DFT results

trigonal BaAlGeH [P3m1], +1% uniaxial strain along [0001] by DFT-PBEsol -> V/N 20.8 Å³/atom [expt.: unstrained BaAlGeH (P3m1): volume 21.32 Å³/atom (300 K, diffraction)]
Mg4LaAl3 [P4/mmm] by DFT-PBEsol -> V/N 23.6 Å³/atom
cubic Cs2SnF6 [Fm-3m] by DFT (LDA) -> V/N 19.3 Å³/atom
rhombohedral Li2SiWO6 [R3] by MACE-MPA-0 (machine-learned potential) -> V/N 10.4 Å³/atom
cubic Mg7Sn [Fm-3m], +1% biaxial strain in the (001) plane by PET-MAD-S 1.6 (machine-learned potential) -> V/N 23.0 Å³/atom
tetragonal Rb2AgHoF6 [I4/m] by DFT-PBEsol -> V/N 18.1 Å³/atom
monoclinic C5FeO5 [C2/c] by rVV10 -> V/N 15.2 Å³/atom [expt.: volume 16.01 Å³/atom (diffraction)]
Ca3Ga [P4/mmm] by DFT (LDA) -> V/N 30.1 Å³/atom
tetragonal TiMnIrPd [P42/mmc] by MS1 -> V/N 14.4 Å³/atom
orthorhombic Ge3Si [Imm2] by PET-MAD-S 1.6 (machine-learned potential) -> V/N 22.1 Å³/atom
2H-MoSSe [P63mc] by r2SCAN+rVV10 -> V/N 19.0 Å³/atom
triclinic MnAu2Ag6 [P-1] by SevenNet-l3i5 (machine-learned potential) -> V/N 17.8 Å³/atom
monoclinic CoGe2 [C2/m] by DFT-r2SCAN -> V/N 14.3 Å³/atom
rhombohedral Co3AgPt2Sb6 [R-3] by r2SCAN+rVV10 -> V/N 18.6 Å³/atom
MnFe3N4 [Amm2] by DFT-PBEsol -> V/N 9.2 Å³/atom
monoclinic LiAs3O8 [C2/m], +3% biaxial strain in the (001) plane by DFT-PBEsol -> V/N 12.5 Å³/atom
trigonal In2Al4N5P [P3m1] by DFT-PBEsol -> V/N 13.4 Å³/atom
tetragonal Zn2MgSi2O7 [P-421m] by rigid-ion Morse (force field) -> V/N 13.3 Å³/atom
orthorhombic TiVB2 [Pmc21], at 15 GPa by BEEF-vdW -> V/N 9.3 Å³/atom
triclinic C7H5Br2NO2 [P-1] by r2SCAN+D3(BJ) -> V/N 12.0 Å³/atom [expt.: volume 12.35 Å³/atom (293 K, diffraction)]
monoclinic LiCdInSe3 [Cm], +2% biaxial strain in the (010) plane by MACE-MPA-0 (machine-learned potential) -> V/N 28.7 Å³/atom
monoclinic MgCd2Hg2Se5 [C2] by DFT-PBEsol (remark: doubtful: it relaxed to a cell whose proportions differ from the given one's by over 8%) -> V/N 28.1 Å³/atom
monoclinic Nb2AsP [Cm], +1.5% uniaxial strain along [001] by DFT-PBEsol -> V/N 16.4 Å³/atom
pseudobrookite-type Sc2TiO5 by DFT-r2SCAN -> V/N 12.6 Å³/atom
In2Ga3P4Sb [R3m], -3% uniaxial strain along [11-20] by BEEF-vdW -> V/N 24.8 Å³/atom
rhombohedral Sr2PdAl [R3m] by DFT-PBEsol -> V/N 33.1 Å³/atom
Ni2In [Cmcm], +1.5% uniaxial strain along [100] by PET-MAD-S 1.6 (machine-learned potential) -> V/N 13.6 Å³/atom [expt.: unstrained Ni2In (P63/mmc): volume 13.56 Å³/atom (diffraction)]
cubic V6NiP [Pm-3] by DFT-PBEsol -> V/N 12.2 Å³/atom
tetragonal CdZnO2 [I41/amd] by DFT-r2SCAN -> V/N 11.6 Å³/atom
MgZr2Mo [P4/mmm] by PET-OMat-S (machine-learned potential) -> V/N 20.8 Å³/atom
Pb3SnSeTe2S [Fmm2] by DFT-PBEsol -> V/N 29.6 Å³/atom
monoclinic CsK2Cu3C6 [C2/m] by DFT-HSE06 -> V/N 25.3 Å³/atom